Calculated properties

## CaSnO3 in R-3
DD-r²SCANH results
calculated band gap: 6.04 eV
lab value: band gap 4.4 eV (powder, optical absorption)

## orthorhombic V₄Nb₂MoWSe₁₆ in Amm2
BEEF-vdW results
remark: doubtful: it includes the strain energy of another functional's geometry
formation energy: -0.67 eV per atom

## tetragonal calcium manganese antimonide (CaMnSb₂) in P4/nmm
DFT (LDA) results
largest spin moment on one atom: 3.479 μB

## rhombohedral potassium thallium calcium bromide (KTlCa₂Br₆) in R3
DFT-PBEsol results
median energy of the optical transitions: 7.140 eV

## Se in C2/c, at 2 GPa
HSE06+D3(BJ) results
calculated smallest direct gap: 1.105 eV
lab value: Se (P3221) at ambient pressure: smallest direct gap 1.95 eV (at an unstated temperature)

## pseudocubic Si₃P₄ in P4̄3m
GW (G0W0 from PBE) results
calculated band gap: 0.92 eV

## orthorhombic CI₂Se₄ in Pna2₁
PET-OMat-S+D3(BJ) (machine-learned potential) results
remark: doubtful: it relaxed to a cell whose proportions differ from the given one's by over 8%
volume: 29.3 Å³ per atom

## Ti4MoRh3 in P4/mmm
DFT-PBEsol results
density of states within about 0.2 eV of the Fermi level: 0.882 states/eV per atom

## monoclinic intermetallic Mn₂Fe₃Co₂ in Cm, applied [010]–[001] shear of +1.8%
PET-OMat-S (machine-learned potential) results
energy relative to the unstrained cell: 0.815 meV/atom
shear stress: 1.297 GPa

## Fe2CoPt3 in Cmmm
vdW-DF2 results
density of states within about 0.4 eV of the Fermi level: 0.975 states/eV per atom
spin polarisation near the Fermi level: -41.62 %
largest spin moment on one atom: 2.887 μB

## monoclinic TiSi₃O₈ in P2/m, biaxial ε∥ = +1%, (001) plane
optB86b-vdW results
hole mass (harmonic mean over directions): 1.530 m_e

## orthorhombic Li₂HgSiS₂Se₂ in Fmm2
DFT (r2SCAN) results
calculated smallest direct gap: 1.890 eV

## monoclinic intermetallic Mg₂AgAu₃Cd₁₀ in Cm
DFT (r2SCAN) results
formation energy: -0.15 eV per atom

## monoclinic NaLiV₂Se₃S in C2/m, biaxial ε∥ = -1.5%, (001) plane
GW (G0W0 from HSE06) results
calculated band gap: 0.87 eV

## monoclinic copper zinc silicide (Cu₂ZnSi₂) in C2/m, biaxial ε∥ = +1%, (001) plane
hybrid DFT (HSE06) results
remark: doubtful
energy relative to the unstrained cell: 1.554 meV/atom

## rhombohedral Ga₅As₂Sb₃ in R3m, biaxial ε∥ = +1.5%, (0001) plane
vdW-DF results
volume: 30.4 Å³ per atom

## hexagonal molybdenum(IV) selenide in P6̄m2, at 2 GPa
rev-vdW-DF2 results
mean electron effective mass: 0.54 electron masses
lab value: MoSe2 (1H monolayer, P63/mmc): electron mass 0.8 m_e (monolayer, temperature dependence of Shubnikov-de Haas oscillation amplitude)

## trigonal Ti₂ZrSe₅Te in P3m1
DFT (r2SCAN) results
density of states within about 0.2 eV of the Fermi level: 0.215 states/eV per atom

## trigonal rubidium zinc cobalt hydride (RbZnCoH₆) in P312
DFT (r2SCAN) results
formation energy: -0.16 eV per atom

## monoclinic WNb₂Ge₂Si₄ in C2/m, +3% [001] uniaxial strain
DFT (r2SCAN) results
density of states within about 0.2 eV of the Fermi level: 0.261 states/eV per atom
energy relative to the unstrained cell: 14.63 meV/atom
uniaxial stress, positive in tension: 10.21 GPa

## tetragonal uranium platinum carbide (U₂PtC₂) in I4/mmm
DFT-PBEsol results
transverse speed of sound in a polycrystal: 1.897 km/s
elastic Debye temperature: 258.0 K

## orthorhombic cesium rubidium nickel fluoride (CsRbNiF₅) in Imm2
DFT-PBEsol results
net magnetic moment: 0.12 μB per atom

## tetragonal intermetallic PtNiAl₂ in I4̄m2
DFT (r2SCAN) results
density of states within about 0.2 eV of the Fermi level: 0.227 states/eV per atom
mean Fermi velocity: 8.146 10⁵ m/s
shear modulus (Hill average): 54.78 GPa
Young's modulus (Hill average): 149.9 GPa
energy relative to the Fm-3m structure: 53.32 meV/atom
Poisson's ratio (Hill average): 0.368

## BaS in P63/mmc
PBEsol+SOC results
calculated band gap: 1.78 eV
lab value: BaS (NaCl type, Fm-3m): band gap 3.81 eV (single crystal, 2 K, indirect, X conduction band to Gamma valence band)

## cubic cadmium zirconium oxide (Cd₆ZrO₈) in Fm3̄m, at 2 GPa
hybrid DFT (HSE06) results
calculated band gap: 1.60 eV

## monoclinic Sr₂Ge₃Se₈ in C2/m
MGGAC results
calculated smallest direct gap: 0.553 eV

## CrCo2Te4 in C2/m
hybrid DFT (HSE06) results
largest spin moment on one atom: 3.352 μB

## hexagonal manganese selenide (Mn₃Se₄) in P6₃/m
PET-OMat-S (machine-learned potential) results
bulk modulus: 19 GPa

## phenacite-type trigermanium tetranitride, applied [11̄00]–[112̄0] shear of +1.2%
DD-r²SCANH results
calculated smallest direct gap: 4.381 eV

## VRe in Pm-3m
hybrid DFT (HSE06) results
remark: doubtful: it includes the strain energy of another functional's geometry
formation energy: -0.54 eV per atom

## rhombohedral intermetallic Sc₂CrCo₃ in R3̄m
hybrid DFT (HSE06) results
density of states within about 0.2 eV of the Fermi level: 0.458 states/eV per atom

## monoclinic indium cadmium telluride (In₂CdTe₂) in P2₁/m
hybrid DFT (HSE06) results
density of states within about 0.2 eV of the Fermi level: 0.252 states/eV per atom